2H-silicon carbide, +0.8% (11-20) biaxial strain | Tersoff (force field) | volume per atom: 9.9 Å3/atom; vs expt.: unstrained SiC (P63mc): volume = 10.34 Å³/atom (diffraction)
Mg2ZnO3 (Pmmm) | PBEsol | volume per atom: 9.5 Å3/atom
TiRhCu (C2/c) | r2SCAN | volume per atom: 13.8 Å3/atom
Mg2ZnCdTe4 (Pm) | OFR2 | volume per atom: 31.9 Å3/atom
SrGa2B2N (I4/mmm) | r2SCAN | volume per atom: 13.5 Å3/atom
Ca2ZnNi2 (Immm) | HSE06 | volume per atom: 19.4 Å3/atom
BaCF (C2/m) | vdW-DF3-opt2 | volume per atom: 21.3 Å3/atom
BaMgCu (P4/nmm) | r2SCAN | volume per atom: 30.4 Å3/atom